NbWAl6 (P4/mmm), at 12 GPa by r2SCAN meta-GGA -> cell parameter a 3.730 angstrom, c 8.201 angstrom, density ρ 6.384 g/cm^3, mean nearest-neighbour distance 2.637 angstrom, minimum distance from Al to its nearest neighbors 2.637 angstrom, distance from aluminum to the furthest atom in its first coordination sphere 2.793 angstrom
Al$_{6}$Ir$_{2}$Pt (No. 47), (001) in-plane biaxial strain of -0.5% by DFT (PBEsol) -> cell parameter a 2.791 angstrom, b lattice parameter 4.244 angstrom, c 12.86 angstrom, density ρ 8.085 g/cm^3, mean nearest-neighbour distance 2.540 angstrom, minimum distance from Pt to its nearest neighbors 2.540 angstrom
Ti$_{4}$S$_{2}$Se$_{3}$Te$_{3}$ (No. 156) by r2SCAN+rVV10 -> cell parameter a 3.542 angstrom, c 26.30 angstrom, density ρ 5.088 g/cm^3, mean nearest-neighbour distance 2.575 angstrom
Pb2RuSnO6 (P4/mmm) by DFT (PBEsol) -> cell parameter a 3.968 angstrom, c 8.154 angstrom, density ρ 9.446 g/cm^3, mean nearest-neighbour distance 2.150 angstrom
Ga$_{9}$CoY (No. 194) by DFT (PBE) -> cell parameter a 7.629 angstrom, c 7.793 angstrom
Cu$_{6}$SbAsSe$_{8}$ (No. 38) by r2SCAN meta-GGA -> cell parameter a 7.930 angstrom, b lattice parameter 7.943 angstrom, c 11.19 angstrom, density ρ 5.697 g/cm^3, mean nearest-neighbour distance 2.408 angstrom, minimum distance from As to its nearest neighbors 2.478 angstrom
yttrium fluoride (YF$_{3}$) (No. 62), (001) in-plane biaxial strain of +3% by DFT (PBE) -> cell parameter a 6.379 angstrom, b lattice parameter 7.129 angstrom, c 4.465 angstrom, density ρ 4.773 g/cm^3, mean nearest-neighbour distance 2.291 angstrom, minimum distance from Y to its nearest neighbors 2.267 angstrom [experimental value: YF3 (orthorhombic beta-YF3 type, Pnma): a = 6.367, b = 6.858, c = 4.393 Å (293 K, Pnma setting, X-ray diffraction, on the paper's own axes); unstrained YF3 (orthorhombic, Pnma): density 5 g/cm³]
beta-iron monoboride, (100) in-plane biaxial strain of -2.4% by DFT (PBE) -> cell parameter a 5.559 angstrom, b lattice parameter 2.877 angstrom, c 3.899 angstrom, density ρ 7.100 g/cm^3, mean nearest-neighbour distance 1.930 angstrom, minimum distance from Fe to its nearest neighbors 2.096 angstrom [experimental value: FeB (Pnma): a = 5.51, b = 2.95, c = 4.06 Å (powder, room-temperature XRD, on the paper's own axes); unstrained FeB (Pnma): density 6.75 g/cm³]